Computed values

r2SCAN predicts that monoclinic In₅Cu₂Ag (Cm, No. 8) has a V/N of 20.6 Å³ per atom.
PBEsol predicts that tetragonal Ni₄PtFeMn₄ (P4mm, No. 99) has a V/N of 12.1 Å³ per atom.
OFR2 predicts that half-Heusler PdTiGe has a V/N of 17.0 Å³ per atom. When PdTiGe (P-62m) is measured, the volume is 15.52 Å³/atom (293 K, diffraction).
r2SCAN predicts that NaScSe2 (P3m1) has a V/N of 25.5 Å³ per atom.
PBEsol predicts that tetragonal PdPt₂Co (P4/mmm, No. 123) has a V/N of 13.8 Å³ per atom.
HSE06 gives rhombohedral Fe₃Pt₂Mn₃ (R-3m, No. 166) (remark: not the ground state) a V/N of 14.8 Å³ per atom.
HISS predicts that Cr7Ge (Pm-3) (+2% biaxial strain in the (111) plane) has a V/N of 11.4 Å³ per atom.
r2SCAN gives V8CrTa (C2/m) a V/N of 13.5 Å³ per atom.